compound & symmetry & system & expt. & theory & volume per atom [Å3/atom] \\
\hline
ferberite (FeO₄W) & - & uniaxial strain ε = -1.6% along [001] & unstrained FeO4W (P2/c): volume = 11.13 Å³/atom (diffraction) & PET-OMat-S (machine-learned potential) & 11.8 \\
Zn2SeTe & R3m & +2% uniaxial strain along [0001] & - & r²SCAN & 25.9 \\